Computed values

Measurements on Si (Fd-3m) find a volume of 20.02 Å³/atom (298 K, diffraction). With r2SCAN, we obtain for elemental silicon (Si) in No. 12 a volume of 20.9 Å³ per atom. Calculations on chalcopyrite cadmium silicon diarsenide (-0.75% biaxial strain in the (100) plane) with PET-OMat-S (machine-learned potential) yield a volume of 24.6 Å³ per atom. In the lab, MnSe (cubic, Fm-3m) shows a density of 5.59 g/cm³ (288 K). Calculations on manganese monoselenide (MnSe) in No. 166 with PBEsol yield a lattice constant a of 3.751 Å, a lattice constant c of 9.151 Å, a density of 5.982 g/cm³ and a mean distance to the nearest neighbour of 2.649 Å. Measurements on unstrained As2S3 (phase not stated) find a smallest direct gap of 2.8 eV (single crystal, absorption). With GLLB-SC, we obtain for arsenious sulfide (As2S3) in No. 2 (+1% uniaxial strain along [010]) a calculated smallest direct gap of 3.467 eV. Calculations on Pb3SeTe2 in P-3m1 with optPBE-vdW yield a lowest optical phonon at the zone centre (negative if imaginary) of 24.23 cm⁻¹. With WC, we obtain for ordered Sn0.2Ge0.8S in No. 71 a calculated band gap of 0.00 eV. Calculations on Zr2W3Cr in No. 166 with PBEsol yield a formation energy of -0.10 eV per atom. With AM05, we obtain for IrNi3Cu6Al2 in P3m1 (remark: doubtful: it includes the strain energy of another functional's geometry) a formation energy of -0.13 eV per atom. With HISS, we obtain for potassium hexafluorobismuthate(V) (KBiF6) in No. 148 (remark: doubtful) a hole mass (harmonic mean over directions) of 5.974 m_e. Calculations on Fe6Co2Pt3Ni in Amm2 with WC (remark: doubtful: it includes the strain energy of another functional's geometry) yield a formation energy of -0.10 eV per atom. With PBEsol, we obtain for Rb2Hg3Pb2S8 in No. 2 a formation energy of -0.39 eV per atom. With PBEsol, we obtain for Ba2Pt2Pd2P3 in No. 119 a formation energy of -0.90 eV per atom.